## TiSn<sub>3</sub>S<sub>8</sub> [R-3m]
r²SCAN results
mean electron effective mass: 0.60 m_e

## Cs2SnH6 [P-3m1]
DFT-LDA results
lowest optical phonon at the zone centre (negative if imaginary): 64.23 cm⁻¹

## SrHgC<sub>2</sub>O<sub>6</sub> [R-3]
GGA-PBEsol results
formation energy: -1.67 eV/atom

## Al<sub>3</sub>NPAs [Imm2]
r²SCAN results
lowest optical phonon at the zone centre (negative if imaginary): 112.7 cm⁻¹
mean lattice thermal conductivity at 300 K: 25.07 W/(m K)
mean lattice thermal conductivity at 300 K with a single isotope of each element: 25.07 W/(m K)

## Y2C3N6 [C2/m], -4.5% biaxial strain in the (001) plane, other dimensions held
GGA-PBEsol results
remark: without LO-TO splitting
highest zone-center phonon frequency: 2139 cm-1

## ordered Hg<sub>0.5</sub>Zn<sub>0.5</sub>SnS<sub>2</sub> [C2/m]
GGA-PBEsol results
remark: doubtful: the gap is so narrow that the bands may be inverted
mean electron effective mass: 0.35 m_e

## V<sub>10</sub>AgAu [C2/m]
GGA-PBEsol results
volume: 13.6 Å³/atom

## NaYO<sub>2</sub> [P6<sub>3</sub>/mmc], +2% uniaxial strain along [11-20]
PET-OMat-S (machine-learned potential) results
volume: 14.5 Å³/atom
measured: unstrained NaYO2 (C2/c): volume = 13.62 Å³/atom (diffraction)